DFT results

[MACE-MPA-0 (machine-learned potential)] ordered Sn0.125Ge0.875 in P-43m: formation energy = 0.03 eV per atom
[DFT (PBE)] Ga4B3P7 in Cm, +3% strain along the [001] axis, no transverse cell relaxation: mean distance to the nearest neighbour = 2.133 Å, shortest distance from Ga to its first shell of neighbours = 2.299 Å, longest distance from Ga to its first shell of neighbours = 2.465 Å
[PET-MAD-S 1.6 (machine-learned potential)] ordered K0.5Na1.5Ga3 in I4mm, +1.5% (001) biaxial strain: energy relative to the unstrained cell = 2.746 meV/atom, mean in-plane stress, positive in tension = 1.187 GPa
[DFT (PBE)] Ti2NbCN2 in P-3m1, -4.5% biaxial strain in the (0001) plane: theoretical band gap = 0.00 eV
[DFT (PBE)] intermetallic Ti2CoAl in P4/mmm: net magnetic moment = 0.14 μB per atom
[DFT (r2SCAN)] TaVN2 (tantalum vanadium nitride) in Amm2, +1.6% (001) biaxial strain: volume = 10.0 Å³ per atom
[DFT (LDA)] cubic SrTiO3 in Pm-3m, -1.2% uniaxial strain along [111] (remark: without LO-TO splitting): highest zone-center phonon frequency = 570 cm⁻¹ [experimental value: unstrained SrTiO3 (cubic perovskite, Pm-3m): highest zone-centre phonon = 546.1 cm⁻¹ (single crystal, 300 K, FTIR reflectivity)]
[RPBE] MgCdSnGeO6 in R3, uniaxially strained by -1% along [1-100]: hole mass (harmonic mean over directions) = 1.929 m_e
[RPBE] ordered HfSe0.75S1.25, 2D form, biaxial strain ε_∥ = -1.2%: electron affinity = 5.06 eV
[MS2] GaAl2B3N6 in Amm2, at 4 GPa: theoretical band gap = 2.09 eV
[DFT (PBEsol)] intermetallic LaLi2Al3 in P6/mmm: density = 3.403 g/cm³, mean distance to the nearest neighbour = 2.774 Å, lattice constant a = 5.500 Å, lattice constant c = 4.353 Å, mean distance from the Li site to its 6 nearest neighbours = 2.694 Å
[DFT (PBEsol)] Ga6AlAs6Sb in Cm, at p = 1 GPa: longest distance from Al to its first shell of neighbours = 2.593 Å, change in volume = -1.422 %
[DFT (PBEsol)] InAl6P2Sb5 in R3m, fixed InGa6P2Sb5 cell: mean distance to the nearest neighbour = 2.547 Å, mean distance from the Al site to its 4 nearest neighbours = 2.577 Å
[EAM (force field)] intermetallic Ni2AgCu3 in Pm: bulk modulus = 102 GPa
[vdW-DF] Sr2Cu3O4Br2 in I4/mmm, uniaxially strained by -0.5% along [001]: density of states within about 0.4 eV of the Fermi level = 0.308 states/eV per atom, largest spin moment on one atom = 0.000 μB
[DFT (PBEsol)] VNb3N4 (vanadium niobium nitride) in R-3m: lattice constant a = 3.048 Å, lattice constant c = 29.83 Å, density = 8.005 g/cm³, mean distance to the nearest neighbour = 2.143 Å, shortest distance from Nb to its first shell of neighbours = 2.177 Å, longest distance from Nb to its first shell of neighbours = 2.184 Å
[DFT (r2SCAN)] In3Ga3P4Sb2 in Cm (remark: doubtful: it includes the strain energy of another functional's geometry): formation energy = -0.32 eV per atom
[MACE-MPA-0 (machine-learned potential)] Pb2RuNbO6 (lead ruthenium niobium oxide) in P4/mcc: formation energy = -1.65 eV per atom
[PET-MAD-S 1.6 (machine-learned potential)] Tl2CS in R-3m: shear modulus (Hill average) = 32.93 GPa, Young's modulus (Hill average) = 87.19 GPa, elastic constant C11 = 126.2 GPa, elastic constant C12 = 59.69 GPa, elastic constant C13 = 56.68 GPa, elastic constant C33 = 145.8 GPa
[GLLB-SC] defect chalcopyrite CdGa2Se4 in I-4: hole mass (harmonic mean over directions) = 0.392 m_e
[DFT (PBEsol)] intermetallic MnFePdNi in Pmmm: volume = 12.4 Å³ per atom
[DFT (r2SCAN)] VNbO4 (vanadium niobium oxide) in Pc, -1.6% (001) biaxial strain: net magnetic moment = 0.33 μB per atom
[DFT (PBE)] intermetallic LaNi12Zn in Fm-3c: largest spin moment on one atom = 0.400 μB
[DFT (PBEsol)] MgCdSnO3 (magnesium cadmium tin oxide) in P3m1: volume = 15.3 Å³ per atom